Benchmark for Ca5In2Sb6 (Pbam)

Shear modulus
- experiment: 21.9 GPa (speed of sound)
- calculated, r2SCAN+rVV10: 24 GPa

Bulk modulus
- experiment: 38.2 GPa (speed of sound)
- calculated, r2SCAN+rVV10: 41 GPa

Density
- experiment: 4.87 g/cm³ (orthorhombic, X-ray density)
- experiment: 4.9 g/cm³ (theoretical density from unit cell)
- calculated, DFT (r2SCAN): 4.81 g/cm³
- calculated, r2SCAN+rVV10: 4.91 g/cm³
- calculated, HSE06+D3: 5.18 g/cm³

Band gap
- experiment: 0.64 eV (optical gap, Ca5Ga2As6 type, optical absorption)
- calculated, DFT (r2SCAN): 0.41 eV
- calculated, HSE06+D3: 0.58 eV
- calculated, r2SCAN+rVV10: 0.37 eV
- calculated, G0W0 with spin-orbit coupling: 0.73 eV
- calculated, hybrid DFT (HSE06): 0.63 eV

Lattice thermal conductivity at 300 K
- experiment: 1.1 W/(m K) (thermal conductivity, polycrystal, 320 K, less the electrons' part)
- experiment: 1.4 W/(m K) (thermal conductivity, 300 K)
- calculated, Boltzmann equation in r2SCAN+rVV10: 1.42 W/(m K)
- calculated, r2SCAN+rVV10: 1.4 W/(m K)